PBEsol, harmonic run on RaHBr (P4/nmm) finished: PBEsol frequency of the lowest zone-center optical mode (imaginary given as negative) = 57 cm^-1, highest zone-centre vibrational frequency in PBEsol neglecting LO–TO splitting = 825 cm^-1, PBEsol-calculated frequency of the lowest-lying cell-doubling phonon (negative for an unstable mode) = 24 cm^-1, most negative phonon frequency (PBEsol, 0 if no imaginary modes) = 0 cm^-1, maximum lattice vibrational frequency at the PBEsol level = 907 cm^-1, centroid of the PBEsol phonon density of states = 301 cm^-1
PBEsol, harmonic run on KLaO2 (R-3m) finished: PBEsol frequency of the lowest zone-center optical mode (imaginary given as negative) = 88 cm^-1, highest zone-centre vibrational frequency in PBEsol neglecting LO–TO splitting = 412 cm^-1, PBEsol-calculated frequency of the lowest-lying cell-doubling phonon (negative for an unstable mode) = 43 cm^-1, most negative phonon frequency (PBEsol, 0 if no imaginary modes) = 0 cm^-1, maximum lattice vibrational frequency at the PBEsol level = 483 cm^-1, centroid of the PBEsol phonon density of states = 213 cm^-1
PBEsol, harmonic run on trisodium niobate (R3m) finished: PBEsol frequency of the lowest zone-center optical mode (imaginary given as negative) = 47 cm^-1, highest zone-centre vibrational frequency in PBEsol neglecting LO–TO splitting = 776 cm^-1, PBEsol-calculated frequency of the lowest-lying cell-doubling phonon (negative for an unstable mode) = -111 cm^-1, most negative phonon frequency (PBEsol, 0 if no imaginary modes) = -111 cm^-1, maximum lattice vibrational frequency at the PBEsol level = 805 cm^-1
PBEsol, harmonic run on ReGe2 (I4/mmm), element: Ge finished: PBEsol frequency of the lowest zone-center optical mode (imaginary given as negative) = 155 cm^-1, highest zone-centre vibrational frequency in PBEsol neglecting LO–TO splitting = 258 cm^-1, PBEsol-calculated frequency of the lowest-lying cell-doubling phonon (negative for an unstable mode) = -53 cm^-1, most negative phonon frequency (PBEsol, 0 if no imaginary modes) = -53 cm^-1, maximum lattice vibrational frequency at the PBEsol level = 262 cm^-1
PBEsol, harmonic run on SnRuSe (Pmn21), element: Sn finished: PBEsol frequency of the lowest zone-center optical mode (imaginary given as negative) = 78 cm^-1, highest zone-centre vibrational frequency in PBEsol neglecting LO–TO splitting = 281 cm^-1, PBEsol-calculated frequency of the lowest-lying cell-doubling phonon (negative for an unstable mode) = 58 cm^-1, most negative phonon frequency (PBEsol, 0 if no imaginary modes) = 0 cm^-1, maximum lattice vibrational frequency at the PBEsol level = 302 cm^-1, centroid of the PBEsol phonon density of states = 177 cm^-1
PBEsol, harmonic run on TaNbSn (Cmcm), element: Sn finished: PBEsol frequency of the lowest zone-center optical mode (imaginary given as negative) = 88 cm^-1, highest zone-centre vibrational frequency in PBEsol neglecting LO–TO splitting = 216 cm^-1, PBEsol-calculated frequency of the lowest-lying cell-doubling phonon (negative for an unstable mode) = 63 cm^-1, most negative phonon frequency (PBEsol, 0 if no imaginary modes) = 0 cm^-1, maximum lattice vibrational frequency at the PBEsol level = 222 cm^-1, centroid of the PBEsol phonon density of states = 151 cm^-1
PBEsol, harmonic run on Ca2PbH2 (I4/mmm), element: Pb finished: PBEsol frequency of the lowest zone-center optical mode (imaginary given as negative) = 93 cm^-1, highest zone-centre vibrational frequency in PBEsol neglecting LO–TO splitting = 1036 cm^-1, PBEsol-calculated frequency of the lowest-lying cell-doubling phonon (negative for an unstable mode) = -27 cm^-1, most negative phonon frequency (PBEsol, 0 if no imaginary modes) = -27 cm^-1, maximum lattice vibrational frequency at the PBEsol level = 1090 cm^-1
PBEsol, harmonic run on PtCdIn (F-43m) finished: PBEsol frequency of the lowest zone-center optical mode (imaginary given as negative) = 132 cm^-1, highest zone-centre vibrational frequency in PBEsol neglecting LO–TO splitting = 142 cm^-1, PBEsol-calculated frequency of the lowest-lying cell-doubling phonon (negative for an unstable mode) = 47 cm^-1, most negative phonon frequency (PBEsol, 0 if no imaginary modes) = 0 cm^-1, maximum lattice vibrational frequency at the PBEsol level = 166 cm^-1, centroid of the PBEsol phonon density of states = 110 cm^-1
PBEsol, harmonic run on Mg2CdZn3 (P6_3/mmc) finished: PBEsol frequency of the lowest zone-center optical mode (imaginary given as negative) = 61 cm^-1, highest zone-centre vibrational frequency in PBEsol neglecting LO–TO splitting = 252 cm^-1, PBEsol-calculated frequency of the lowest-lying cell-doubling phonon (negative for an unstable mode) = 31 cm^-1, most negative phonon frequency (PBEsol, 0 if no imaginary modes) = 0 cm^-1, maximum lattice vibrational frequency at the PBEsol level = 252 cm^-1, centroid of the PBEsol phonon density of states = 139 cm^-1
PBEsol, harmonic run on titanium monoarsenide (Fm-3m) finished: PBEsol frequency of the lowest zone-center optical mode (imaginary given as negative) = 279 cm^-1, highest zone-centre vibrational frequency in PBEsol neglecting LO–TO splitting = 279 cm^-1, PBEsol-calculated frequency of the lowest-lying cell-doubling phonon (negative for an unstable mode) = 49 cm^-1, most negative phonon frequency (PBEsol, 0 if no imaginary modes) = 0 cm^-1, maximum lattice vibrational frequency at the PBEsol level = 294 cm^-1, centroid of the PBEsol phonon density of states = 184 cm^-1
PBEsol, harmonic run on LaRe4Ge2 (Cmmm), element: Ge finished: PBEsol frequency of the lowest zone-center optical mode (imaginary given as negative) = 97 cm^-1, highest zone-centre vibrational frequency in PBEsol neglecting LO–TO splitting = 251 cm^-1, PBEsol-calculated frequency of the lowest-lying cell-doubling phonon (negative for an unstable mode) = 49 cm^-1, most negative phonon frequency (PBEsol, 0 if no imaginary modes) = 0 cm^-1, maximum lattice vibrational frequency at the PBEsol level = 273 cm^-1, centroid of the PBEsol phonon density of states = 159 cm^-1
PBEsol, harmonic run on layered lithium cobalt dioxide (R-3m) finished: PBEsol frequency of the lowest zone-center optical mode (imaginary given as negative) = 240 cm^-1, highest zone-centre vibrational frequency in PBEsol neglecting LO–TO splitting = 585 cm^-1, PBEsol-calculated frequency of the lowest-lying cell-doubling phonon (negative for an unstable mode) = 84 cm^-1, most negative phonon frequency (PBEsol, 0 if no imaginary modes) = 0 cm^-1, maximum lattice vibrational frequency at the PBEsol level = 624 cm^-1, centroid of the PBEsol phonon density of states = 410 cm^-1 [expt.: highest zone-centre phonon = 595 cm⁻¹ (rhombohedral layered, Raman spectroscopy)]
PBEsol, harmonic run on silicon diphosphate (P6_3/m) finished: PBEsol frequency of the lowest zone-center optical mode (imaginary given as negative) = 93 cm^-1, highest zone-centre vibrational frequency in PBEsol neglecting LO–TO splitting = 1259 cm^-1, PBEsol-calculated frequency of the lowest-lying cell-doubling phonon (negative for an unstable mode) = 42 cm^-1, most negative phonon frequency (PBEsol, 0 if no imaginary modes) = -37 cm^-1, maximum lattice vibrational frequency at the PBEsol level = 1263 cm^-1 [expt.: SiP2O7 (cubic, Pa-3): highest zone-centre phonon = 1234 cm⁻¹ (polycrystal, Ag mode, Raman spectroscopy)]
PBEsol, harmonic run on LaB2C4 (C2/c) finished: PBEsol frequency of the lowest zone-center optical mode (imaginary given as negative) = -55 cm^-1, highest zone-centre vibrational frequency in PBEsol neglecting LO–TO splitting = 1311 cm^-1, PBEsol-calculated frequency of the lowest-lying cell-doubling phonon (negative for an unstable mode) = -25 cm^-1, most negative phonon frequency (PBEsol, 0 if no imaginary modes) = -55 cm^-1, maximum lattice vibrational frequency at the PBEsol level = 1317 cm^-1
PBEsol, harmonic run on Li3YSb2 (P-3m1), element: Sb finished: PBEsol frequency of the lowest zone-center optical mode (imaginary given as negative) = 95 cm^-1, highest zone-centre vibrational frequency in PBEsol neglecting LO–TO splitting = 403 cm^-1, PBEsol-calculated frequency of the lowest-lying cell-doubling phonon (negative for an unstable mode) = 49 cm^-1, most negative phonon frequency (PBEsol, 0 if no imaginary modes) = 0 cm^-1, maximum lattice vibrational frequency at the PBEsol level = 415 cm^-1, centroid of the PBEsol phonon density of states = 211 cm^-1
PBEsol, harmonic run on Rh2HgTe (P-6m2), element: Te finished: PBEsol frequency of the lowest zone-center optical mode (imaginary given as negative) = 112 cm^-1, highest zone-centre vibrational frequency in PBEsol neglecting LO–TO splitting = 222 cm^-1, PBEsol-calculated frequency of the lowest-lying cell-doubling phonon (negative for an unstable mode) = -21 cm^-1, most negative phonon frequency (PBEsol, 0 if no imaginary modes) = -21 cm^-1, maximum lattice vibrational frequency at the PBEsol level = 237 cm^-1
PBEsol, harmonic run on CaSc2P2 (I4/mmm) finished: PBEsol frequency of the lowest zone-center optical mode (imaginary given as negative) = 60 cm^-1, highest zone-centre vibrational frequency in PBEsol neglecting LO–TO splitting = 328 cm^-1, PBEsol-calculated frequency of the lowest-lying cell-doubling phonon (negative for an unstable mode) = -33 cm^-1, most negative phonon frequency (PBEsol, 0 if no imaginary modes) = -33 cm^-1, maximum lattice vibrational frequency at the PBEsol level = 335 cm^-1
PBEsol, harmonic run on NaCaYF6 (P3) finished: PBEsol frequency of the lowest zone-center optical mode (imaginary given as negative) = 76 cm^-1, highest zone-centre vibrational frequency in PBEsol neglecting LO–TO splitting = 424 cm^-1, PBEsol-calculated frequency of the lowest-lying cell-doubling phonon (negative for an unstable mode) = 77 cm^-1, most negative phonon frequency (PBEsol, 0 if no imaginary modes) = 0 cm^-1, maximum lattice vibrational frequency at the PBEsol level = 465 cm^-1, centroid of the PBEsol phonon density of states = 254 cm^-1
PBEsol, harmonic run on ordered Zr0.5Ti0.5Te (P-6m2), element: Te finished: PBEsol frequency of the lowest zone-center optical mode (imaginary given as negative) = 122 cm^-1, highest zone-centre vibrational frequency in PBEsol neglecting LO–TO splitting = 250 cm^-1, PBEsol-calculated frequency of the lowest-lying cell-doubling phonon (negative for an unstable mode) = 77 cm^-1, most negative phonon frequency (PBEsol, 0 if no imaginary modes) = 0 cm^-1, maximum lattice vibrational frequency at the PBEsol level = 270 cm^-1, centroid of the PBEsol phonon density of states = 170 cm^-1
PBEsol, harmonic run on BaAg4Te3 (P4/mmm), element: Ba finished: PBEsol frequency of the lowest zone-center optical mode (imaginary given as negative) = 23 cm^-1, highest zone-centre vibrational frequency in PBEsol neglecting LO–TO splitting = 139 cm^-1, PBEsol-calculated frequency of the lowest-lying cell-doubling phonon (negative for an unstable mode) = -11 cm^-1, most negative phonon frequency (PBEsol, 0 if no imaginary modes) = -11 cm^-1, maximum lattice vibrational frequency at the PBEsol level = 143 cm^-1
PBEsol, harmonic run on CsBaI3 (P4/nmm) finished: PBEsol frequency of the lowest zone-center optical mode (imaginary given as negative) = 25 cm^-1, highest zone-centre vibrational frequency in PBEsol neglecting LO–TO splitting = 101 cm^-1, PBEsol-calculated frequency of the lowest-lying cell-doubling phonon (negative for an unstable mode) = 12 cm^-1, most negative phonon frequency (PBEsol, 0 if no imaginary modes) = 0 cm^-1, maximum lattice vibrational frequency at the PBEsol level = 109 cm^-1, centroid of the PBEsol phonon density of states = 60 cm^-1
PBEsol, harmonic run on ThAuSi (P-6m2) finished: PBEsol frequency of the lowest zone-center optical mode (imaginary given as negative) = 37 cm^-1, highest zone-centre vibrational frequency in PBEsol neglecting LO–TO splitting = 322 cm^-1, PBEsol-calculated frequency of the lowest-lying cell-doubling phonon (negative for an unstable mode) = 39 cm^-1, most negative phonon frequency (PBEsol, 0 if no imaginary modes) = 0 cm^-1, maximum lattice vibrational frequency at the PBEsol level = 352 cm^-1, centroid of the PBEsol phonon density of states = 148 cm^-1
PBEsol, harmonic run on NbTcTe (F-43m), element: Te finished: PBEsol frequency of the lowest zone-center optical mode (imaginary given as negative) = 177 cm^-1, highest zone-centre vibrational frequency in PBEsol neglecting LO–TO splitting = 228 cm^-1, PBEsol-calculated frequency of the lowest-lying cell-doubling phonon (negative for an unstable mode) = 103 cm^-1, most negative phonon frequency (PBEsol, 0 if no imaginary modes) = 0 cm^-1, maximum lattice vibrational frequency at the PBEsol level = 269 cm^-1, centroid of the PBEsol phonon density of states = 180 cm^-1
PBEsol, harmonic run on NaVMoO6 (P3) finished: PBEsol frequency of the lowest zone-center optical mode (imaginary given as negative) = 146 cm^-1, highest zone-centre vibrational frequency in PBEsol neglecting LO–TO splitting = 859 cm^-1, PBEsol-calculated frequency of the lowest-lying cell-doubling phonon (negative for an unstable mode) = 46 cm^-1, most negative phonon frequency (PBEsol, 0 if no imaginary modes) = 0 cm^-1, maximum lattice vibrational frequency at the PBEsol level = 879 cm^-1, centroid of the PBEsol phonon density of states = 384 cm^-1
PBEsol, harmonic run on CaGa2Ge2 (P-3m1), at: A finished: PBEsol frequency of the lowest zone-center optical mode (imaginary given as negative) = 44 cm^-1, highest zone-centre vibrational frequency in PBEsol neglecting LO–TO splitting = 225 cm^-1, PBEsol-calculated frequency of the lowest-lying cell-doubling phonon (negative for an unstable mode) = -12 cm^-1, most negative phonon frequency (PBEsol, 0 if no imaginary modes) = -12 cm^-1, maximum lattice vibrational frequency at the PBEsol level = 231 cm^-1, PBEsol frequency of the softest phonon mode at A (negative when imaginary) = -12 cm^-1
PBEsol, harmonic run on KTlBr2 (P4/mmm), element: Tl finished: PBEsol frequency of the lowest zone-center optical mode (imaginary given as negative) = 15 cm^-1, highest zone-centre vibrational frequency in PBEsol neglecting LO–TO splitting = 106 cm^-1, PBEsol-calculated frequency of the lowest-lying cell-doubling phonon (negative for an unstable mode) = 13 cm^-1, most negative phonon frequency (PBEsol, 0 if no imaginary modes) = 0 cm^-1, maximum lattice vibrational frequency at the PBEsol level = 137 cm^-1, centroid of the PBEsol phonon density of states = 69 cm^-1
PBEsol, harmonic run on LiSm(CO3)2 (R-3) finished: PBEsol frequency of the lowest zone-center optical mode (imaginary given as negative) = -11 cm^-1, highest zone-centre vibrational frequency in PBEsol neglecting LO–TO splitting = 1430 cm^-1, PBEsol-calculated frequency of the lowest-lying cell-doubling phonon (negative for an unstable mode) = -72 cm^-1, most negative phonon frequency (PBEsol, 0 if no imaginary modes) = -72 cm^-1, maximum lattice vibrational frequency at the PBEsol level = 1540 cm^-1
PBEsol, harmonic run on HfAuGa (P6_3mc), element: Au finished: PBEsol frequency of the lowest zone-center optical mode (imaginary given as negative) = 79 cm^-1, highest zone-centre vibrational frequency in PBEsol neglecting LO–TO splitting = 215 cm^-1, PBEsol-calculated frequency of the lowest-lying cell-doubling phonon (negative for an unstable mode) = 54 cm^-1, most negative phonon frequency (PBEsol, 0 if no imaginary modes) = 0 cm^-1, maximum lattice vibrational frequency at the PBEsol level = 226 cm^-1, centroid of the PBEsol phonon density of states = 131 cm^-1
PBEsol, harmonic run on cubic sodium metatantalate, element: Na finished: PBEsol frequency of the lowest zone-center optical mode (imaginary given as negative) = -59 cm^-1, highest zone-centre vibrational frequency in PBEsol neglecting LO–TO splitting = 580 cm^-1, PBEsol-calculated frequency of the lowest-lying cell-doubling phonon (negative for an unstable mode) = -120 cm^-1, most negative phonon frequency (PBEsol, 0 if no imaginary modes) = -120 cm^-1, maximum lattice vibrational frequency at the PBEsol level = 968 cm^-1, PBEsol phonon frequency of the octahedral tilting mode (imaginary shown as negative) = -120 cm^-1
PBEsol, harmonic run on LiAuTe (F-43m), element: Te finished: PBEsol frequency of the lowest zone-center optical mode (imaginary given as negative) = 98 cm^-1, highest zone-centre vibrational frequency in PBEsol neglecting LO–TO splitting = 238 cm^-1, PBEsol-calculated frequency of the lowest-lying cell-doubling phonon (negative for an unstable mode) = 31 cm^-1, most negative phonon frequency (PBEsol, 0 if no imaginary modes) = 0 cm^-1, maximum lattice vibrational frequency at the PBEsol level = 288 cm^-1, centroid of the PBEsol phonon density of states = 141 cm^-1
PBEsol, harmonic run on LaNi2Rh2Si (Cmmm) finished: PBEsol frequency of the lowest zone-center optical mode (imaginary given as negative) = 90 cm^-1, highest zone-centre vibrational frequency in PBEsol neglecting LO–TO splitting = 369 cm^-1, PBEsol-calculated frequency of the lowest-lying cell-doubling phonon (negative for an unstable mode) = 27 cm^-1, most negative phonon frequency (PBEsol, 0 if no imaginary modes) = 0 cm^-1, maximum lattice vibrational frequency at the PBEsol level = 399 cm^-1, centroid of the PBEsol phonon density of states = 177 cm^-1
PBEsol, harmonic run on CsKLiGaF6 (F-43m) finished: PBEsol frequency of the lowest zone-center optical mode (imaginary given as negative) = 93 cm^-1, highest zone-centre vibrational frequency in PBEsol neglecting LO–TO splitting = 481 cm^-1, PBEsol-calculated frequency of the lowest-lying cell-doubling phonon (negative for an unstable mode) = -35 cm^-1, most negative phonon frequency (PBEsol, 0 if no imaginary modes) = -41 cm^-1, maximum lattice vibrational frequency at the PBEsol level = 482 cm^-1